DFT results

## FeCrCs2Cl6 (C2/m)
SevenNet-l3i5 (machine-learned potential) results
shear modulus (Hill average): 4.47 GPa
Young's modulus (Hill average): 12.45 GPa
highest zone-centre vibration of the computed cell: 244.3 cm⁻¹
Poisson's ratio (Hill average): 0.394
longitudinal speed of sound in a polycrystal: 2.720 km/s
transverse speed of sound in a polycrystal: 1.139 km/s

## Ga4In2As5Sb (P3m1)
DFT (PBEsol) results
formation energy: -0.20 eV per atom

## w-AlN(10-10), 13.5 Å thick film
PBE+D3(BJ) results
electron affinity: 2.90 eV
measured: AlN (P63mc): electron affinity = 1.9 eV

## Mn3Sn (P63/mmc), (0001) surface, 8.5 Å film
PW91 results
remark: doubtful: it includes the strain energy of another functional's geometry
surface energy: 1.54 J/m²

## FeB-type YNi (Pnma), (010) surface, 4.1 Å film
DFT (PBE) results
remark: doubtful
work function: 3.07 eV

## B2 FeCo(110) (Pm-3m), 10.1 Å thick film
DFT-LDA results
magnetic moment: 2.21 μB per atom

## Co2LaGe2(101) (I4/mmm), 11.4 Å thick film
DFT (PBE) results
work function: 4.39 eV

## δ-MoN (P63mc), Ti substituting for Mo (site 1 of 2), 1 in 16
DFT (PBEsol) results
density of states within about 0.4 eV of the Fermi level: 0.416 states/eV per atom

## Cd5ZnMg2O8 (Pm)
DFT (PBEsol) results
formation energy: -1.47 eV per atom

## beta-GaSe, two-dimensional structure, 3 monolayers
PBE0@PBE results
computed smallest direct gap: 2.662 eV
measured: bulk GaSe (P63/mmc): smallest direct gap = 1.97 eV (powder, diffuse reflectance)

## TiSe2, two-dimensional structure
HSE06 hybrid DFT results
computed band gap: 1.48 eV

## Sb2Te3 (R-3m)
DFT-LDA results
volume: 31.4 Å³ per atom
measured: volume = 31.24 Å³/atom (diffraction)

## Co (Fm-3m)
r2SCAN meta-GGA results
density of states within about 0.4 eV of the Fermi level: 0.743 states/eV per atom
spin polarisation near the Fermi level: -65.82 %
shear modulus (Hill average): 114.8 GPa
Young's modulus (Hill average): 292.4 GPa
elastic constant C11: 298.9 GPa
elastic constant C12: 173.9 GPa
measured: Young's modulus = 199.7 GPa (β (fcc), 298 K), C11 = 225 GPa (298 K), C12 = 160 GPa (298 K); Co (ε, hexagonal, P63/mmc): shear modulus = 76 GPa

## SrCo2As2 (I4/mmm), (101) surface, 7.5 Å film
r2SCAN meta-GGA results
remark: doubtful
magnetic moment: 0.05 μB per atom

## Ta2ScYO8 (P2)
DFT (PBEsol) results
computed widest gap near the Fermi level: 4.135 eV
computed gap between filled and empty levels: 4.135 eV

## Zn3CdS3Se (R3m), bismuth dopant on a cadmium site, 1 out of 4
DFT-LDA results
remark: doubtful: it includes the strain energy of another functional's geometry
substitution energy: 2.65 eV

## alpha-quartz SiO2 (P3221), (0001) surface, 7.3 Å film
DFT (PBE) results
electron affinity: 4.42 eV
measured: SiO2 (phase not stated): electron affinity = 0.9 eV

## SnSSe (Cm)
HSEsol results
computed widest gap near the Fermi level: 1.421 eV
computed gap between filled and empty levels: 1.421 eV
measured: SnSSe (alloy, P-3m1): band gap = 1.59 eV (nanostructure, diffuse reflectance)

## CaHgBi (F-43m), neutral Bi vacancy, 24-atom cell
DFT (PBEsol) results
density of states within about 0.4 eV of the Fermi level: 0.404 states/eV per atom

## Hf2CN(110) (P4/mmm), 6.8 Å thick film
DFT (PBE) results
work function: 2.66 eV

## Ag3Zn (Imm2)
DFT (PBEsol) results
volume: 16.0 Å³ per atom

## GaY3O6 (R3)
DFT (PBE) results
formation energy: -3.04 eV per atom

## PbSi5C6 (P31m), (10-10) surface, 9.6 Å film
DFT (PBE) results
mean distance to the nearest neighbour: 1.868 Å
distance between the film's outermost nuclei: 8.626 Å
shortest distance between two atoms: 1.766 Å

## Al4PAs3 (Pmm2)
PBE0@PBE results
computed widest gap near the Fermi level: 2.583 eV
computed gap between filled and empty levels: 2.583 eV